Compound & Symmetry & Case & Functional & E_f [eV per atom] & experimental value \\
\hline
ZrSi2O6 & No. 15 & - & DFT-HSE06 & -3.10 & - \\
Nb2SrRbO6 & No. 123 & - & DFT-r2SCAN & -2.94 & - \\
SnLi4Se4 & No. 31 & NSP calculation & r2SCANh & -1.13 & - \\
rhombohedral graphite (carbon) & No. 166 & - & r2SCAN+rVV10 & 0.00 & C (diamond, Fd-3m): formation enthalpy 1.89 kJ/mol, or 0.0196 eV/atom (298.15 K) \\
Si2Se & No. 18 & - & HSE06+D3 & -0.10 & - \\
GaIr2NaAs & No. 129 & - & DFT-r2SCAN & -0.40 & - \\
FeB-type YCu & Pnma & - & r2SCAN+rVV10 & -0.23 & YCu (Pm-3m): formation enthalpy -39 kJ/mol \\
ottemannite tin sesquisulfide & - & - & r2SCAN+rVV10 & -0.53 & formation enthalpy -0.54639 eV/atom (298 K) \\
GaSc3O6 & No. 206 & - & DFT-r2SCAN & -3.37 & - \\
BeY6Se5 & No. 12 & - & DFT-r2SCAN & -1.74 & - \\
Ga3CdY4 & No. 44 & - & DFT-r2SCAN & -0.64 & - \\
CaY2Se2S2 & P2/m & - & r2SCAN+rVV10 & -2.31 & - \\
SnCdI4 & No. 166 & - & HSE06+D3 & -0.59 & - \\
Pt3Ba4O9 & No. 1 & - & DFT-r2SCAN & -1.93 & - \\
V2InO5 & No. 63 & - & DFT-r2SCAN & -2.36 & - \\
Sn2Sb2Te4S & No. 164 & - & r2SCANh & -0.20 & - \\